Calculated properties

ZrTiNi2Ge4 (P4mm), at 10 GPa
functional: r²SCAN
volume: 14.3 Å³ per atom

AgCu$_{2}$Pt (Ama2, no. 40)
functional: PET-MAD-S 1.6 (machine-learned potential)
bulk modulus: 145 GPa

Ge$_{3}$SeTe$_{2}$ (P3m1, no. 156), +1.2% biaxial strain parallel to (0001)
functional: GGA-PBEsol
remark: without LO-TO splitting
top optical phonon: 178 cm⁻¹

NiCuAs (P4/nmm, no. 129)
functional: SevenNet-l3i5 (machine-learned potential)
remark: doubtful: it relaxed to a cell whose proportions differ from the given one's by over 8%
bulk modulus: 133 GPa

SrAgBi (I4$_{1}$md, no. 109), under an applied pressure of 4 GPa
functional: WC
volume: 28.2 Å³ per atom
observed: SrAgBi (P63/mmc) at ambient pressure: volume = 29.10 Å³/atom (diffraction)

β-CoGa, [001]–[110] shear strain: +6.75%
functional: optB88-vdW
remark: without LO-TO splitting
top optical phonon: 270 cm⁻¹

ordered Mg$_{0.5}$Zn$_{0.5}$O (Cmmm, no. 65), +0.5% biaxial strain parallel to (001)
functional: GGA-PBEsol
volume: 12.4 Å³ per atom

antifluorite Li$_{2}$S (Fm$\bar{3}$m, no. 225)
functional: GGA-PBEsol
density: 1.687 g/cm³
mean distance to the nearest neighbour: 2.449 Å
lattice constant a: 5.655 Å
mean distance from the Li site to its 4 nearest neighbours: 2.449 Å
observed: density = 1.64 g/cm³ (cubic, 298 K), a = 5.708 Å (antifluorite)

TaGa (Cmcm, no. 63)
functional: HSE
lowest optical phonon at the zone centre (negative if imaginary): 74.14 cm⁻¹

La$_{6}$As$_{2}$Se$_{3}$S (C2, no. 5)
functional: PET-OMat-S (machine-learned potential)
volume: 28.4 Å³ per atom

In$_{4}$PAsSb$_{2}$ (Pmm2, no. 25), +1% (001) biaxial strain, out-of-plane dimension fixed
functional: PET-OMat-S+D3(BJ) (machine-learned potential)
lowest optical phonon at the zone centre (negative if imaginary): 31.18 cm⁻¹

Cs$_{2}$LiAgThO$_{4}$ (Cm, no. 8)
functional: MACE-MPA-0 (machine-learned potential)
bulk modulus: 37 GPa